DFT results

Task: estimate the HSE06 result for a substitutional Li impurity at the Pd site (next to 10 Pd and 2 Sn) in SnPd₅ [R32, #155] (1 out of 20).
Answer: near-Fermi-level density of states (DOS, window half-width ≈ 0.4 eV) 0.406 states/eV per atom

Task: estimate the optB88-vdW result for Pt6Cu5Al [C2/m].
Answer: near-Fermi-level density of states (DOS, window half-width ≈ 0.4 eV) 0.591 states/eV per atom

Task: estimate the HSE06 result for a substitutional Ga impurity at the In site (site 2 of 2) in SnIn₄Ni₁₅ [P4/mmm, #123] (x_Ga = 25%).
Answer: near-Fermi-level density of states (DOS, window half-width ≈ 0.4 eV) 0.280 states/eV per atom, spin polarization near the Fermi level -2.37 %, M_tot per cell 7.222 Bohr magnetons and largest atomic spin magnetic moment 0.659 Bohr magnetons

Q: What does PBEsol give for a substitutional Au impurity at the Al site in AlPt₃ [I4/mcm, #140] (1 out of 8)?
A: The near-Fermi-level density of states (DOS, window half-width ≈ 0.4 eV) is 0.664 states/eV per atom.

Task: estimate the PBEsol result for AlCo₂Si [Fm3̄m, #225].
Answer: near-Fermi-level density of states (DOS, window half-width ≈ 0.4 eV) 0.469 states/eV per atom, spin polarization near the Fermi level 18.11 % and largest atomic spin magnetic moment 0.597 Bohr magnetons

Task: estimate the SG4 result for a substitutional Sb impurity at the Ta site in C40 tantalum disilicide [P6₄22, #181] (x_Sb = 11.1%).
Answer: near-Fermi-level density of states (DOS, window half-width ≈ 0.4 eV) 0.317 states/eV per atom

Task: estimate the HISS result for AuCuO₂ [I4₁22, #98].
Answer: near-Fermi-level density of states (DOS, window half-width ≈ 0.4 eV) 0.026 states/eV per atom

Task: estimate the BEEF-vdW result for MoN (molybdenum mononitride) [P6₃/mmc, #194].
Answer: near-Fermi-level density of states (DOS, window half-width ≈ 0.4 eV) 0.451 states/eV per atom

Q: What does TM give for SnMn₃ [P6₃/mmc, #194]?
A: The near-Fermi-level density of states (DOS, window half-width ≈ 0.4 eV) is 0.881 states/eV per atom, the spin polarization near the Fermi level is 11.19 % and the largest atomic spin magnetic moment is 1.700 Bohr magnetons.
In the lab, SnMn3 (P63/mmc) shows an ordered moment of 3 μB (for Mn, by neutron diffraction).

Q: What does r2SCAN+SOC give for a substitutional Zn impurity at the Pt site in PtRh₂Mg₆ [P3̄m1, #164] (1 out of 4)?
A: The near-Fermi-level density of states (DOS, window half-width ≈ 0.4 eV) is 0.361 states/eV per atom.

Q: What does HSE06 give for Zr substituting for Mo in A15 Mo3Ge [Pm-3n] (1 in 24)?
A: The near-Fermi-level density of states (DOS, window half-width ≈ 0.4 eV) is 0.394 states/eV per atom.

Task: estimate the HSE06 result for Pd substituting for Cu (6-fold site) in ScCu5 [P6/mmm] (6.67% Pd).
Answer: near-Fermi-level density of states (DOS, window half-width ≈ 0.4 eV) 0.399 states/eV per atom

Q: What does HSE06 give for CaIrP [P213]?
A: The near-Fermi-level density of states (DOS, window half-width ≈ 0.4 eV) is 0.185 states/eV per atom.

Task: estimate the HSE06 result for Nb3As2P [Imm2].
Answer: near-Fermi-level density of states (DOS, window half-width ≈ 0.4 eV) 0.169 states/eV per atom

Task: estimate the r2SCAN result for a substitutional Mn impurity at the Ti site (6-fold site) in Fe₄Ti₃P₄ [Immm, #71] (1 out of 9) (remark: doubtful: the cells may be in different spin or electronic states, so their differences needn't come from the stated change).
Answer: near-Fermi-level density of states (DOS, window half-width ≈ 0.4 eV) 0.615 states/eV per atom, spin polarization near the Fermi level -15.54 % and M_tot per cell 9.198 Bohr magnetons

Task: estimate the r2SCAN+SOC result for Sn₉Cu₁₀Cd₂Au₃La₆ [P2, #3] (widely separated impurity pair).
Answer: near-Fermi-level density of states (DOS, window half-width ≈ 0.4 eV) 0.420 states/eV per atom

Q: What does HSE03 give for L12 Pd₃Fe [Pm3̄m, #221]?
A: The near-Fermi-level density of states (DOS, window half-width ≈ 0.4 eV) is 0.444 states/eV per atom, the spin polarization near the Fermi level is -32.96 % and the largest atomic spin magnetic moment is 3.837 Bohr magnetons.
As measured, it has an ordered moment of 2.73 μB (ordered AuCu3 type, for Fe).

Q: What does optB88-vdW give for a substitutional Nb impurity at the Ta site (site 2 of 2) in IrTa [Pmma, #51] (x_Nb = 16.7%)?
A: The near-Fermi-level density of states (DOS, window half-width ≈ 0.4 eV) is 0.782 states/eV per atom.

Task: estimate the PBEsol result for ordered PtGe₀.₅Sn₀.₅ [Pmmn, #59].
Answer: near-Fermi-level density of states (DOS, window half-width ≈ 0.4 eV) 0.390 states/eV per atom

Q: What does PBEsol give for a neutral Se vacancy (site 2 of 2) in La6PtSe3S2 [P-1] (36-atom cell)?
A: The near-Fermi-level density of states (DOS, window half-width ≈ 0.4 eV) is 0.672 states/eV per atom.

Task: estimate the AM05 result for Mo₅W₂Nb [I4/mmm, #139].
Answer: near-Fermi-level density of states (DOS, window half-width ≈ 0.4 eV) 0.504 states/eV per atom

Task: estimate the r2SCAN+D3(BJ)-ATM result for the neutral N vacancy (next to 2 Al and 2 Ga) in AlGa₃N₂As₂ [Pm, #6] (32-atom simulation cell).
Answer: near-Fermi-level density of states (DOS, window half-width ≈ 0.4 eV) 0.144 states/eV per atom

Task: estimate the TPSS result for a substitutional Br impurity at the Te site in TaSiTe [P4/nmm, #129] (1 out of 8).
Answer: near-Fermi-level density of states (DOS, window half-width ≈ 0.4 eV) 0.468 states/eV per atom

Task: estimate the LDA result for ordered Mg₃Ga₀.₅Al₀.₅ [P4/mmm, #123] (remark: doubtful).
Answer: near-Fermi-level density of states (DOS, window half-width ≈ 0.4 eV) 0.374 states/eV per atom